DFT results

DyNi4Cd (space group F-43m) was studied in DFT-r2SCAN (remark: 4f moments left out; the magnetic order is undecided), where its largest atom-resolved magnetic moment equals 0.21 μ_B, its magnetization equals 0.09 T, its magnitude of the spin polarisation P at the Fermi energy equals 27 % and its FM stabilisation energy against the most favourable competing order equals 2 meV per magnetic atom. Within DFT-r2SCAN, Li$_{2}$VHO$_{2}$ (space group P-3m1, no. 164) is found to have a largest atom-resolved magnetic moment of 1.40 μ_B, a magnetization of 0.00 T and a FM stabilisation energy against the most favourable competing order of -78 meV per magnetic atom. Within r2SCAN+rVV10, the beryllium manganese telluride Be$_{2}$MnTe$_{3}$ (space group Imm2, no. 44) is found to have a largest atom-resolved magnetic moment of 4.31 μ_B, a magnetization of 0.00 T and a FM stabilisation energy against the most favourable competing order of -63 meV per magnetic atom. Within DFT-r2SCAN, the gadolinium yttrium oxide GdYO$_{3}$ (space group R-3, no. 148) is found to have a largest atom-resolved magnetic moment of 6.84 μ_B, a magnetization of 0.00 T and a FM stabilisation energy against the most favourable competing order of -2.9 meV per magnetic atom. Within r2SCAN+U+rVV10, Pb$_{2}$Mn$_{3}$Se$_{3}$Br$_{4}$ (space group C2/m, no. 12) is found to have a largest atom-resolved magnetic moment of 4.50 μ_B, a magnetization of 0.00 T and a FM stabilisation energy against the most favourable competing order of -20 meV per magnetic atom. the Co-Ru compound Co$_{3}$Ru (space group P-6m2, no. 187) was studied in DFT-r2SCAN, where its largest atom-resolved magnetic moment equals 1.94 μ_B, its magnetization equals 0.00 T, its magnitude of the spin polarisation P at the Fermi energy equals 0.00 % and its FM stabilisation energy against the most favourable competing order equals -24 meV per magnetic atom. Within DFT-r2SCAN, Co17Al15 (space group P4/mmm) (remark: the magnetic order is undecided) is found to have a largest atom-resolved magnetic moment of 2.24 μ_B, a magnetization of 0.00 T, a magnitude of the spin polarisation P at the Fermi energy of 0.00 % and a FM stabilisation energy against the most favourable competing order of -1 meV per magnetic atom. Within DFT (LDA), GeRuO$_{4}$ (space group Cmmm, no. 65) is found to have a largest atom-resolved magnetic moment of 0.55 μ_B, a magnetization of 0.00 T, a magnitude of the spin polarisation P at the Fermi energy of 0.00 % and a FM stabilisation energy against the most favourable competing order of -13 meV per magnetic atom. Within r2SCAN+U, the iron oxide Fe$_{5}$O$_{8}$ (space group P4$_{3}$2$_{1}$2, no. 96) is found to have a largest atom-resolved magnetic moment of 3.84 μ_B, a magnetization of 0.32 T and a FM stabilisation energy against the most favourable competing order of -249 meV per magnetic atom. the Li-La-Y compound LiLaY$_{2}$ (space group R-3m, no. 166) was studied in DFT-r2SCAN, where its largest atom-resolved magnetic moment equals 0.13 μ_B, its magnetization equals 0.02 T and its magnitude of the spin polarisation P at the Fermi energy equals 2 %. Within r2SCANh, NbMoO4 (space group I41md) is found to have a largest atom-resolved magnetic moment of 1.54 μ_B, a magnetization of 0.00 T and a FM stabilisation energy against the most favourable competing order of -26 meV per magnetic atom. the iridium molybdenum oxide IrMo$_{2}$O$_{6}$ (space group P4$_{2}$/mnm, no. 136) was studied in SCAN (remark: the magnetic order is undecided), where its largest atom-resolved magnetic moment equals 0.30 μ_B, its magnetization equals 0.12 T, its magnitude of the spin polarisation P at the Fermi energy equals 98 % and its FM stabilisation energy against the most favourable competing order equals 4 meV per magnetic atom. the yttrium platinum rhodium oxide YPtRh$_{2}$O$_{6}$ (space group Cmmm, no. 65) was studied in DFT-r2SCAN (remark: the magnetic order is undecided), where its largest atom-resolved magnetic moment equals 0.14 μ_B, its magnetization equals 0.06 T and its magnitude of the spin polarisation P at the Fermi energy equals 62 %. B20 MnSi (space group P2$_{1}$3, no. 198) was studied in DFT-PBEsol, where its largest atom-resolved magnetic moment equals 0.91 μ_B, its magnetization equals 0.48 T, its magnitude of the spin polarisation P at the Fermi energy equals 32 % and its FM stabilisation energy against the most favourable competing order equals 20 meV per magnetic atom. Measurements on MnSi (P213) find an ordered moment of 0.4 μB (cubic B20, for Mn, helimagnetic ordered state) and a saturation magnetisation of 0.188 T (field-induced saturation, low temperature). YTiOsO6 (space group P312) was studied in DFT-HSE06, where its largest atom-resolved magnetic moment equals 1.43 μ_B, its magnetization equals 0.00 T and its FM stabilisation energy against the most favourable competing order equals -7 meV per magnetic atom. Within DFT-r2SCAN, the dysprosium vanadium manganese boride Dy$_{4}$VMn$_{3}$B$_{16}$ (space group Pm, no. 6) (remark: 4f moments left out; the magnetic order is undecided) is found to have a largest atom-resolved magnetic moment of 2.03 μ_B, a magnetization of 0.00 T, a magnitude of the spin polarisation P at the Fermi energy of 0.00 % and a FM stabilisation energy against the most favourable competing order of -1 meV per magnetic atom. the lithium praseodymium iron oxide LiPr$_{2}$FeO$_{6}$ (space group P2$_{1}$/c, no. 14) was studied in DFT-r2SCAN (remark: 4f moments left out), where its largest atom-resolved magnetic moment equals 2.38 μ_B, its magnetization equals 0.00 T and its FM stabilisation energy against the most favourable competing order equals -11 meV per magnetic atom. Within DFT-r2SCAN, the cobalt vanadium antimonide Co$_{2}$VSb (space group Fm-3m, no. 225) is found to have a largest atom-resolved magnetic moment of 1.51 μ_B, a magnetization of 0.87 T, a magnitude of the spin polarisation P at the Fermi energy of 100 % and a FM stabilisation energy against the most favourable competing order of 95 meV per magnetic atom. Within r2SCAN+U, the barium manganese oxide BaMn$_{2}$O$_{3}$ (space group Immm, no. 71) is found to have a largest atom-resolved magnetic moment of 4.03 μ_B, a magnetization of 0.00 T and a FM stabilisation energy against the most favourable competing order of -79 meV per magnetic atom. In the lab, BaMn2O3 (Immm) shows an ordered moment of 4.7 μB (for Mn, roughly, at 3 K, by neutron diffraction, on a powder). Within DFT-r2SCAN, the magnesium titanium ruthenium sulfide MgTiRuS$_{4}$ (space group Imma, no. 74) is found to have a largest atom-resolved magnetic moment of 0.28 μ_B, a magnetization of 0.00 T and a magnitude of the spin polarisation P at the Fermi energy of 74 %. Within DFT-r2SCAN, the Fe-Co-Ga compound FeCo$_{4}$Ga (space group C2/m, no. 12) is found to have a largest atom-resolved magnetic moment of 3.01 μ_B, a magnetization of 1.67 T, a magnitude of the spin polarisation P at the Fermi energy of 57 % and a FM stabilisation energy against the most favourable competing order of 52 meV per magnetic atom. Within DFT-r2SCAN, Heusler ScCo$_{2}$Sn is found to have a largest atom-resolved magnetic moment of 1.31 μ_B, a magnetization of 0.00 T, a magnitude of the spin polarisation P at the Fermi energy of 0.00 % and a FM stabilisation energy against the most favourable competing order of -57 meV per magnetic atom. In the lab, ScCo2Sn (Fm-3m) shows an ordered moment of 0.55 μB (for Co, magnetization at 5 K) and a saturation moment per atom of 0.255 μB (at 4.2 or 5 K). FeCo3 (space group P63/mmc) was studied in DFT-r2SCAN, where its largest atom-resolved magnetic moment equals 2.94 μ_B, its magnetization equals 2.17 T, its magnitude of the spin polarisation P at the Fermi energy equals 78 % and its FM stabilisation energy against the most favourable competing order equals 127 meV per magnetic atom. Within DFT-r2SCAN, the strontium titanium oxide Sr$_{3}$Ti$_{3}$O$_{8}$ (space group Cmmm, no. 65) (remark: the magnetic order is undecided) is found to have a largest atom-resolved magnetic moment of 0.16 μ_B, a magnetization of 0.03 T, a magnitude of the spin polarisation P at the Fermi energy of 54 % and a FM stabilisation energy against the most favourable competing order of 4 meV per magnetic atom. the yttrium nickel oxide YNiO$_{3}$ (space group P2$_{1}$/c, no. 14) was studied in r2SCAN+U, where its largest atom-resolved magnetic moment equals 1.48 μ_B, its magnetization equals 0.22 T and its FM stabilisation energy against the most favourable competing order equals 29 meV per magnetic atom. Measurements on it find an ordered moment of 0.7 μB (monoclinic perovskite, for Ni, Ni4+ site of charge-disproportionated structure). Ti7MnFe16Si8 (space group R3m) was studied in DFT-r2SCAN, where its largest atom-resolved magnetic moment equals 2.72 μ_B, its magnetization equals 0.10 T, its magnitude of the spin polarisation P at the Fermi energy equals 100 % and its FM stabilisation energy against the most favourable competing order equals 18 meV per magnetic atom. Within r2SCAN+U, Mn$_{2}$Ti$_{3}$GeO$_{12}$ (space group Cmm2, no. 35) is found to have a largest atom-resolved magnetic moment of 2.60 μ_B, a magnetization of 0.00 T and a FM stabilisation energy against the most favourable competing order of -1 meV per magnetic atom. Within DFT-r2SCAN, Mn$_{16}$Ge$_{3}$SbTe$_{8}$ (space group C2/m, no. 12) is found to have a largest atom-resolved magnetic moment of 4.07 μ_B, a magnetization of 0.00 T, a magnitude of the spin polarisation P at the Fermi energy of 0.00 % and a FM stabilisation energy against the most favourable competing order of -310 meV per magnetic atom. Within DFT-r2SCAN, the Er-Mn-Co compound ErMnCo (space group Imma, no. 74) (remark: 4f moments left out) is found to have a largest atom-resolved magnetic moment of 3.27 μ_B, a magnetization of 0.94 T, a magnitude of the spin polarisation P at the Fermi energy of 56 % and a FM stabilisation energy against the most favourable competing order of 42 meV per magnetic atom. the Ti-Co-Be-Ga compound TiCo$_{6}$Be$_{2}$Ga$_{3}$ (space group Immm, no. 71) was studied in DFT-r2SCAN, where its largest atom-resolved magnetic moment equals 0.76 μ_B, its magnetization equals 0.00 T, its magnitude of the spin polarisation P at the Fermi energy equals 0.00 % and its FM stabilisation energy against the most favourable competing order equals -8 meV per magnetic atom. Hg3FeO6 (space group P-1) was studied in DFT-r2SCAN, where its largest atom-resolved magnetic moment equals 1.26 μ_B, its magnetization equals 0.00 T and its FM stabilisation energy against the most favourable competing order equals -10 meV per magnetic atom. orthorhombic perovskite LaMnO$_{3}$ was studied in DFT-r2SCAN, where its largest atom-resolved magnetic moment equals 3.39 μ_B, its magnetization equals 0.78 T, its magnitude of the spin polarisation P at the Fermi energy equals 100 % and its FM stabilisation energy against the most favourable competing order equals 30 meV per magnetic atom. When it is measured, the ordered moment is 3.7 μB (orthorhombic, for Mn, 4.2 K).